When SrCdSn [P6̄2m, No. 189] is calculated with r²SCAN, the volume is 29.2 Å³ per atom.

When KCdInSb₂ [I4̄m2, No. 119] is calculated with r²SCAN+rVV10, the volume is 32.1 Å³ per atom.

We ran r²SCAN on Rb₂Ni₃O₄ [R3̄m, No. 166] and found that its volume is 15.6 Å³ per atom.

When Cs2TlWBr6 [Fm-3m] is calculated with r²SCAN+rVV10, the volume is 36.5 Å³ per atom.

We ran r²SCAN on Mn2Fe2Pt4B [P4/mmm] and found that its volume is 13.6 Å³ per atom.

We ran r²SCAN on NbN₂ [I4/mcm, No. 140] and found that its volume is 9.1 Å³ per atom.

We ran r²SCAN+rVV10 on Cs₂HgMnCl₆ [Fm3̄m, No. 225] and found that its volume is 27.6 Å³ per atom.

When Li₂MnO₃ [Cmc2₁, No. 36] is calculated with r²SCAN+U, the volume is 8.3 Å³ per atom. In experiments on Li2MnO3 (C2/m), the volume is 8.32 Å³/atom (diffraction).

When orthorhombic BaGeO₃ is calculated with r²SCAN, the volume is 17.1 Å³ per atom.

We ran r²SCAN on La₃Cu₄ThO₁₂ [Im3̄, No. 204] and found that its volume is 11.4 Å³ per atom.

When PtSnO₄ [I4₁md, No. 109] is calculated with r²SCAN, the volume is 11.5 Å³ per atom.

When Li₂SiN₂ [Ibam, No. 72] is calculated with HSE, the volume is 9.6 Å³ per atom.

We ran r²SCAN+rVV10 on La₂SeF₄ [R3̄m, No. 166] and found that its volume is 16.6 Å³ per atom.

When Li₂ZnSi [F4̄3m, No. 216] is calculated with r²SCAN, the volume is 13.5 Å³ per atom. In experiments on Li2ZnSi (P-3m1), the volume is 16.06 Å³/atom (diffraction).

We ran GGA-PBE on Gd₃Ni₂ [Pnma, No. 62] and found that its volume is 23.7 Å³ per atom. Experimentally, Gd3Ni2 (C2/m) has a volume of 23.18 Å³/atom (293 K, diffraction).

When HfCuGeO [P4/nmm] (no spin) is calculated with HSE, the volume is 14.3 Å³ per atom.